When a HfVB2(100) slab (Pmn2_1) (film thickness 9.2 Å) is calculated with PET-OMat-S (machine-learned potential), the surface energy σ is 2.9 J m-2.
We ran rev-vdW-DF2 on substitutional Al on the Sn site in MoSnSi (P3_212) (substitution level 1/9) (remark: doubtful: it includes the strain energy of another functional's geometry) and found that its energy of substitution is -1.8 eV.
When ordered Ge0.75Si0.25 (P3m1) is calculated with optB88-vdW (remark: doubtful: it includes the strain energy of another functional's geometry), the E_form is 0.0 eV/atom.
We ran SCAN on substitutional O on the N site (next to 3 Hf and 3 Zr) in HfZr2CN2 (P3m1) (substitution level 1/8) and found that its density of electronic states g(E) within roughly 0.4 eV on either side of the Fermi level is 0.272 states/eV per atom.
When neutral antisite As on the Bi sublattice in BiInAsSb (R3m) (supercell size: 28 atoms) is calculated with PBE, the density of electronic states g(E) within roughly 0.4 eV on either side of the Fermi level is 0.534 states/eV per atom.
We ran LDA on an atomically thin sheet of TlGaSeTe (P-3m1) (2-layer stack) and found that its calculated band gap is 0.0 eV.
We ran PBE+D3(BJ) on an ordered Sn0.5Si0.5O2(100) slab (I-4) (film thickness 7.9 Å) and found that its electron affinity χ is 5.4 eV.
We ran PET-OMat-S (machine-learned potential) on a PbSn2SSe2(10-10) slab (P-3m1) (film thickness 10.9 Å) and found that its surface energy σ is 0.3 J m-2.
We ran PBEsol on P substituting for N in MoN (P63/mmc) (1 in 16) and found that its energy of substitution is 1.9 eV.
When the (110) surface of Ti2Ag (I4/mmm) (16.1 Å film) is calculated with PET-OMAD-S (machine-learned potential), the surface energy σ is 1.9 J m-2.
We ran LDA on a CrMnAs2(010) slab (Pmc2_1) (film thickness 18.2 Å) (remark: doubtful: it includes the strain energy of another functional's geometry) and found that its surface energy σ is 2.5 J m-2.
We ran LDA on cubic SrF2 (Fm-3m) and found that its calculated max. energy gap near E_F is 6.667 eV and its calculated occupied-unoccupied gap is 6.667 eV.
When a L10 PdAu(110) slab (film thickness 10.0 Å) is calculated with PBEsol, the surface energy σ is 1.6 J m-2.
We ran non-SCC DFTB+LJ (tight binding) on a sheet of BN (Fmm2) (5 layers) and found that its calculated direct gap E_g,dir is 3.929 eV. Measurements on BN (hexagonal (h-BN), P63/mmc) find a smallest direct gap of 6.45 eV (film, doped, 300 K, photocurrent excitation spectroscopy).
When substitutional Al on the Si site (site 2 of 2) in HfSiC2 (P3m1) (substitution level 1/8) is calculated with PBE, the lattice parameter a is 3.336 Å, the c-axis length is 11.13 Å, the mean dopant-site bond length (CN = 4) is 2.086 Å and the relative variation of the volume per atom is 1.148 %.
When In4GaAlP6 (Cm) is calculated with PET-OMAD-S (machine-learned potential), the E_form is -0.3 eV/atom.
When substitutional B on the C site (site 4 of 6) in SnSi5C6 (Cm) (substitution level 1/12) is calculated with PBE+D3, the energy of substitution is 1.6 eV.
We ran r2SCAN+D3(BJ) on HfTiZrSe4Te2 (Cm) and found that its mass density is 6.251 g/cm³, its ⟨d_NN⟩ is 2.652 Å, its lattice parameter a is 14.40 Å, its b lattice parameter is 3.766 Å, its c-axis length is 9.094 Å and its angle between the a and c axes of the conventional cell is 106.8 degrees.
When TiNb5C3N3 (Cm) is calculated with PET-OMat-S (machine-learned potential), the G_H is 143.4 GPa, the Hill-averaged Young's modulus is 366.8 GPa and the Poisson's ratio (Hill) is 0.279.
When a ScTaMnCo(110) slab (P4mm) (film thickness 4.3 Å) is calculated with PBE (remark: doubtful), the vacuum work function is 3.7 eV.
We ran SevenNet-l3i5 (machine-learned potential) on a HfSnO4(100) slab (Cmmm) (film thickness 13.4 Å) and found that its surface energy σ is 0.9 J m-2.
When the (010) surface plane of modderite (CoAs) (film thickness 6.9 Å) is calculated with r²SCAN, the vacuum work function is 5.0 eV.
We ran r2SCAN+D3(BJ) on an atomically thin sheet of CdI2-type MgI2 (1L nanosheet) and found that its ⟨d_NN⟩ is 2.922 Å, its thickness d from the bottommost to the topmost atom is 3.337 Å and its lattice parameter a is 4.154 Å.
We ran LDA on SnGeSi4 (C222_1) and found that its volume per atom is 22 Å^3/atom.